PBE predicts that NiWMo₂ (space group Cmm2) has an average volume per atom of 15 Å³ per atom.

PBE predicts that Sr₂ZrSnO₆ (space group Amm2) (remark: doubtful: it includes the strain energy of another functional's geometry) has a ΔE_f of -2.8 eV atom⁻¹.

r2SCAN predicts that a two-dimensional structure of ordered W₀.₅Mo₀.₅Te₂ has an electron affinity χ of 3.8 eV.

r2SCAN predicts that Ta₂O₅ (space group Pmmn) (+1.5% biaxial strain in the (001) plane) (remark: doubtful: it includes the strain energy of another functional's geometry) has a ΔE vs. the undeformed cell of 6.264 meV per atom.

PBE predicts that vacancy-ordered double perovskite Rb₂TeBr₆ (space group Fm3̄m) has a crystal density of 3.784 g/cm³, an avg. NN distance r_NN of 2.998 Å, a cell parameter a of 11.09 Å and a ⟨d_NN⟩ (Te site, 6-fold coordination) of 2.734 Å. Experimentally, Rb2TeBr6 (Fm-3m) has a = 10.713 Å (X-ray diffraction).

PBE gives ordered InP₀.₅Sb₀.₅ (space group P4̄m2) a single-crystal elastic constant C44 of 29.81 GPa, a Poisson's ratio (Voigt–Reuss–Hill average) of 0.280, a Vickers hardness (empirical model) of 3.566 GPa, a v_L (polycrystal) of 3.898 km s⁻¹, a transverse sound velocity v_t of the polycrystalline aggregate of 2.155 km s⁻¹ and a Debye temperature from elastic wave velocities of 227.0 K.

PET-MAD-S 1.6 (machine-learned potential) predicts that a two-dimensional structure of ordered GaTe₀.₅Se₀.₅ has an average two-dimensional elastic modulus E_2D of 62.95 N/m.

LDA predicts that ZrSi₂O₆ (space group C222) (-4.5% biaxial strain in the (100) plane, other dimensions held) (remark: doubtful) has a directionally averaged hole effective mass (harmonic mean) of 1.647 m_e.

PBEsol predicts that bcc Ta (at 5 GPa) has an electronic density of states near the Fermi level (within about 0.2 eV) of 1.317 states/eV per atom, a Fermi-surface average of v_F of 6.091 10⁵ m/s, an intraband plasma frequency ω_p (isotropic average) of 9.044 eV and a product of resistivity and electron mean free path, averaged over directions of 4.139 10⁻¹⁶ Ω m². In the lab, Ta (Im-3m) at ambient pressure shows a plasma energy of 7.2 eV (295 K, Drude fit).

GFN1-xTB (tight binding) gives HfV4N5 (space group Immm) an incompressibility of 182 GPa.

PET-OMAD-S+D3(BJ) (machine-learned potential) gives Mg₂CdCl₆ (space group C2/m) an incompressibility of 25 GPa.

PET-OMat-S (machine-learned potential) predicts that ordered MnS₀.₅Te₀.₅ (space group R3̄m) has a single-crystal elastic constant C44 of 38.77 GPa, a Poisson's ratio (Voigt–Reuss–Hill average) of 0.228, a v_L (polycrystal) of 4.045 km s⁻¹, a transverse sound velocity v_t of the polycrystalline aggregate of 2.401 km s⁻¹ and a Debye temperature from elastic wave velocities of 296.2 K.

HSE06 predicts that cubic SrRuO₃ (space group Pm3̄m) (at 10 GPa) has a theoretical band gap of 0.0 eV. As measured, SrRuO3 (Pnma) at ambient pressure has a band gap of 0 eV (a metal, no gap).

r2SCAN gives rock salt ScAs an average volume per atom of 21 Å³ per atom. Experiment gives it a volume of 20.39 Å³/atom (diffraction).

PBE+D3(BJ) predicts that WTe2 (space group Pmn21) (+2% uniaxial strain along [010], other dimensions held) has an avg. NN distance r_NN of 2.749 Å, a shortest W nearest-neighbour distance of 2.712 Å and a largest W–ligand distance in the first coordination shell of 2.870 Å.

PBE+D3 predicts that Cd3ZnS4 (space group P-43m) has an average volume per atom of 23 Å³ per atom.

PBE gives Ti₂VSnSe₈ (space group P3̄m1) (-3.6% biaxial strain in the (0001) plane) an electronic density of states near the Fermi level (within about 0.4 eV) of 0.403 states/eV per atom, a spin polarisation of the electronic states near the Fermi level of 23.49 % and a largest local magnetic moment (spin contribution) of 1.395 μ_B.

PBEsol+SOC gives Ni₄Ag₅Sn₃ (space group P3m1) (at 6 GPa) an electronic density of states near the Fermi level (within about 0.4 eV) of 0.495 states/eV per atom.

SevenNet-l3i5 (machine-learned potential) predicts that HfZr3Se8 (space group Amm2) (remark: doubtful: it relaxed to a cell whose proportions differ from the given one's by over 8%) has an average volume per atom of 24 Å³ per atom.

PBE gives β-LiPb a crystal density of 7.774 g/cm³, an avg. NN distance r_NN of 3.097 Å, a cell parameter a of 3.576 Å and a ⟨d_NN⟩ (Pb site, 8-fold coordination) of 3.097 Å. In the lab, it shows a = 3.529 Å (β, CsCl type, high-temperature form).

LDA gives IrO2 (space group P42/mnm) (+1.5% biaxial strain in the (110) plane, other dimensions held) an electronic density of states near the Fermi level (within about 0.2 eV) of 0.518 states/eV per atom.

MACE-MPA-0 (machine-learned potential) predicts that ordered Sn₀.₅Si₀.₅O₂ (space group Fmmm) has a ΔE_f of -2.1 eV atom⁻¹.

LDA gives Pb₂TiSnO₆ (space group P4/mmm) a minimum optical phonon frequency ω_min at the Γ point (imaginary modes negative) of -182.3 1/cm.

PBEsol predicts that ZrTi4N5 (space group R-3m) (+2% uniaxial strain along [0001]) has a cell parameter a of 3.009 Å, a cell length c of 37.83 Å, a crystal density of 5.923 g/cm³, an avg. NN distance r_NN of 2.130 Å, a shortest Ti nearest-neighbour distance of 2.107 Å and a largest Ti–ligand distance in the first coordination shell of 2.131 Å.